Simulation summary

[r2SCAN+D3(BJ)-ATM+SOC] CaRh3GaGe in P-6m2: heat of formation = -0.73 eV/atom
[HSE] Mg4BeSe2Te3 in Imm2: volume = 28.3 Å³ per atom
[GGA-PBEsol] ScIrCoAl in F-43m: electronic density of states near the Fermi level (within about 0.2 eV) = 0.180 states/eV per atom, mean Fermi velocity ⟨vF⟩ = 3.399 10⁵ m/s, arithmetic mean of the Voigt and Reuss shear moduli = 100.8 GPa, Young's modulus (Voigt–Reuss–Hill average) = 255.8 GPa, elastic constant C11 = 310.7 GPa, elastic constant C12 = 121.9 GPa
[r2SCAN+D3(BJ)] In3GaTe4I4 in P1: mh* (harmonic average over directions) = 0.456 m0, arithmetic mean of the Voigt and Reuss shear moduli = 7.62 GPa, Young's modulus (Voigt–Reuss–Hill average) = 19.34 GPa, frequency of the highest optical mode at Γ in the computed cell = 235.2 1/cm, energy relative to the composition-weighted average of InTeI and GaTeI in their C2/m forms = 3.713 meV/atom, Poisson's ratio νH in the Hill approximation = 0.270
[SevenNet-l3i5 (machine-learned potential)] InAl3N3P in P3m1: lowest ω_opt(Γ) (< 0 if imaginary) = 78.93 1/cm
[GLLB-SC] ZrSn2S4Se2 in Cm: electron effective mass = 0.63 m0
[rev-vdW-DF2] magnesium telluride (MgTe) in R-3m, uniaxial strain ∥ [11-20]: -1%: calculated band-gap energy = 2.02 eV; vs experimental value: unstrained MgTe (zincblende, F-43m): band gap 3.4 eV (direct, low temperature)
[GW (G0W0 from r2SCAN)] RbK2NaI4 in P2/m: calculated band-gap energy = 6.22 eV
[HSE] TiSi3C4 in R3m, pressure: 16 GPa: calculated minimum direct band gap = 2.388 eV
[rev-vdW-DF2] Li3BiS4 in I-42m: heat of formation = -0.85 eV/atom
[HSE] zinc molybdate (ZnMoO4) in P2_1/c, (001) biaxial strain, ε = -1.5%: calculated minimum direct band gap = 5.806 eV; vs experimental value: unstrained ZnMoO4 (wolframite, P2/c): band gap 3.22 eV
[GGA-PBEsol] RbAgGaF6 in C2 (remark: doubtful: the average over energy may be far from the value at the Fermi level itself, and can even change the other way): electronic density of states near the Fermi level (within about 0.2 eV) = 0.625 states/eV per atom
[BEEF-vdW] MgNbVO2F8 in Cm, uniaxial strain ∥ [100]: +2.4%: E_strain = 0.991 meV/atom, uniaxial stress (tension positive) = 1.082 GPa
[PET-OMat-S (machine-learned potential)] VAu2 in I4/mmm (remark: not the ground state): heat of formation = -0.02 eV/atom
[r²SCAN] Mg3ZnS2Te2 in R3m: mh* (harmonic average over directions) = 0.372 m0
[r²SCAN] CdIr2Sn2 in P-3m1: cell length a = 4.515 Å, c = 5.490 Å, density ρ = 12.58 g/cm3, average nearest-neighbor distance = 2.687 Å, distance from iridium to the closest atom in its first coordination shell = 2.662 Å, longest Ir bond length in the first coordination shell = 2.829 Å
[MS1] RuPdNi2Ge2 in P4mm: electronic density of states near the Fermi level (within about 0.2 eV) = 0.696 states/eV per atom
[mBEEF] PbGe6Si in P3m1 (remark: doubtful: it includes the strain energy of another functional's geometry): heat of formation = 0.15 eV/atom
[GGA-PBEsol] Ba4SrO5 in I4/m: elastic constant C13 = 48.65 GPa, elastic constant C33 = 139.0 GPa, elastic constant C44 = 36.56 GPa, Poisson's ratio νH in the Hill approximation = 0.284, longitudinal wave speed cL in a polycrystal = 4.698 km/s, vt (polycrystal) = 2.580 km/s
[rev-vdW-DF2] Mg2Ni3As in R-3m: heat of formation = -0.38 eV/atom
[HSE] SrAg2S2 in I4_1/amd, uniaxial strain ∥ [110]: -1%: calculated band-gap energy = 3.02 eV
[LDA] Bi3SbS4Br4 in P1: mh* (harmonic average over directions) = 0.985 m0
[PET-OMat-S (machine-learned potential)] B2NP in P-4m2: lowest ω_opt(Γ) (< 0 if imaginary) = 397.9 1/cm
[r2SCAN+D3(BJ)] 3R-tungsten disulphide in R3m: lowest ω_opt(Γ) (< 0 if imaginary) = 299.8 1/cm, mean phonon thermal conductivity κph at a temperature of 300 K = 131.7 W/m-K, phonon thermal conductivity perpendicular to the c-axis at 300 K = 195.8 W/m-K, mean κ_lat of the monoisotopic crystal at T = 300 K = 181.8 W/m-K; vs experimental value: WS2 (P63/mmc): thermal conductivity 53 W/(m K) (bilayer), thermal conductivity 124 W/(m K) (in the basal plane, 295 K)
[PET-OMAD-S (machine-learned potential)] TaCo2Al in P4/mmm: volume = 12.5 Å³ per atom
[r²SCAN] Ca3CdO4 in Pmmm: cell length a = 3.381 Å, b = 4.774 Å, c = 6.715 Å, density ρ = 4.545 g/cm3, average nearest-neighbor distance = 2.375 Å, distance from oxygen to the closest atom in its first coordination shell = 2.366 Å
[r²SCAN] Mo6AgNi in Pm-3 (remark: doubtful): electronic density of states near the Fermi level (within about 0.2 eV) = 0.908 states/eV per atom
[GGA-PBEsol] PbCd2Se3 in Imm2 (remark: doubtful): mh* (harmonic average over directions) = 0.891 m0
[GGA-PBEsol] full-Heusler NbRu2Ga, in the unit cell of NbRu2Al (remark: doubtful): ρ(300 K) = 26.0 uOhm cm
[vdW-DF-cx] FeGaGe in F-43m: electronic density of states near the Fermi level (within about 0.2 eV) = 0.878 states/eV per atom, mean Fermi velocity ⟨vF⟩ = 4.101 10⁵ m/s
[GAM] Li3Ba2SrP3 in R32: calculated band-gap energy = 0.66 eV
[PET-OMAD-S+D3(BJ) (machine-learned potential)] Be2Hg4TeSe5 in Cm, (001) biaxial strain, ε = -3%: volume = 23.1 Å³ per atom